## Mg5SSe4 (space group Immm)
MACE-MPA-0 (machine-learned potential) results
V/N: 20.2 Å³/atom

## Al3PAs2 (space group Cmc2_1)
GGA-PBEsol results
E_form: -0.48 eV/atom

## CsNa2Bi (space group Pmmn)
PET-OMAD-S (machine-learned potential) results
remark: without LO-TO splitting
highest Γ-point phonon frequency: 176 1/cm

## Y2MoAl3 (space group R-3m)
AM05 results
E_form: -0.38 eV/atom

## InGaAl2Sb2As2 (space group Cm), +1.2% uniaxial deformation along [010]
GGA-PBEsol results
V/N: 27.1 Å³/atom

## Cs2K2OIBr (space group I4mm)
HSE results
calculated smallest valence-to-conduction band gap at the same k-point: 2.554 eV
mh* (harmonic average over directions): 2.140 m_e

## Pt3S2 (space group R32)
HSE results
E_form: -0.08 eV/atom

## LaInO3 (space group P6_3/mmc), P = 16 GPa
GGA-PBEsol results
V/N: 14.1 Å³/atom
measured: LaInO3 (Pnma) at ambient pressure: volume = 13.97 Å³/atom (295 K, diffraction)

## BaGaPO (space group P3m1)
r²SCAN results
mh* (harmonic average over directions): 0.258 m_e

## Ca4PAsI2 (space group P2/m)
HSE results
remark: doubtful
average electron effective mass: 0.43 m_e

## KCuSe (space group Cmcm)
HSE12s results
V/N: 28.6 Å³/atom
measured: KCuSe (P63/mmc): volume = 24.06 Å³/atom (diffraction)

## TaIrCu2 (space group I4/mmm)
vdW-DF results
average DOS within approximately ±0.2 eV of the Fermi level: 0.524 states/eV per atom
mean magnitude of the group velocity on the Fermi surface: 4.429 10⁵ m/s

## Mg4ZnO5 (space group I4/mmm), P = 6 GPa
r²SCAN results
V/N: 9.1 Å³/atom

## Zn2SnSiAs4 (space group I-42m), +1.6% biaxial strain in (001), no Poisson relaxation
GGA-PBEsol results
remark: without LO-TO splitting
highest Γ-point phonon frequency: 383 1/cm

## Nb2Ru (space group I4/mmm)
HSE results
Debye temperature from elastic constants: 358.4 K

## GaAl4As5 (space group I-4m2)
r²SCAN results
E_form: -0.60 eV/atom

## ZrRhAg2 (space group I4/mmm)
GGA-PBEsol results
Debye temperature from elastic constants: 313.9 K

## Pb2ZrTiO6 (space group Cm)
HSE results
remark: without LO-TO splitting
highest Γ-point phonon frequency: 728 1/cm

## Al2PAs (space group P-4m2), at 2 GPa
GGA-PBEsol results
frequency of the lowest Γ-point optical mode (negative values denote imaginary frequencies): 108.4 1/cm

## LaNi3Zn2 (space group Cmmm)
GGA-PBEsol results
longitudinal acoustic velocity (polycrystalline average): 4.779 km/s
polycrystalline shear wave velocity: 2.436 km/s
Debye temperature from elastic constants: 330.2 K

## monoclinic ZrO2, uniaxially strained by -3.6% along [010], zero transverse strain
evGW0@r²SCAN results
calculated energy band gap: 5.86 eV
measured: unstrained ZrO2 (P21/c): band gap = 5.5 eV

## In3AlSbAs3 (space group Amm2)
GGA-PBEsol results
E_form: -0.19 eV/atom

## IrPt2Pd (space group P4/mmm)
r²SCAN-L results
average DOS within approximately ±0.2 eV of the Fermi level: 1.779 states/eV per atom
mean magnitude of the group velocity on the Fermi surface: 2.802 10⁵ m/s

## NbAlW10 (space group P-1)
HISS results
calculated energy band gap: 0.00 eV